DFT results

With EAM (force field), we obtain for mu-phase Fe6Ta7 (+1.6% isotropic strain within the (0001) plane) a volume of 14.7 Å³/atom.
With DFT-PBE, we obtain for Al3GaIn2Sb6 (P3m1) a bulk modulus of 43 GPa.
Calculations on AgLiF2 (R-3m) with DFT-PBEsol yield a volume of 11.7 Å³/atom.
With DFT (LDA), we obtain for VHfO4 (Pmc21) (uniaxially strained by +1% along [001]) a volume of 16.9 Å³/atom.
Calculations on Al3Ir (C2/m) (at the lattice parameters of NiAl3) with DFT (LDA) yield a density of states within about 0.2 eV of the Fermi level of 0.368 states/eV per atom.
With DFT (r2SCAN), we obtain for Mg2TiGeO6 (R3) (remark: doubtful) an electron effective mass of 2.42 m_e.
With DFT (LDA), we obtain for Bi2AuAgBa2 (P-6m2) (uniaxially strained by -1% along [0001]) (remark: without LO-TO splitting) a highest zone-center phonon of 138 cm-1.
Calculations on Hf4Zn3SnO12 (Im-3) with DFT (r2SCAN) (remark: doubtful: it includes the strain energy of another functional's geometry) yield a formation energy of -2.86 eV/atom.
With PBE0@PBE, we obtain for GeSi3O8 (P3) (-2.4% isotropic strain within the (0001) plane) a theoretical band gap of 7.48 eV.
Calculations on ScInN2 (P-3m1) (+2.4% uniaxial strain along [0001]) with DFT-PBE (remark: doubtful) yield a static dielectric constant of 53.5.
In experiments on unstrained GaSe (R3m), the band gap is 2.1 eV (Photoluminescence). With DFT (r2SCAN), we obtain for γ-GaSe (R3m) (-1.2% isotropic strain within the (0001) plane) a theoretical band gap of 1.64 eV.
With SCAN, we obtain for SiSn (P3m1) a density of states within about 0.4 eV of the Fermi level of 0.088 states/eV per atom.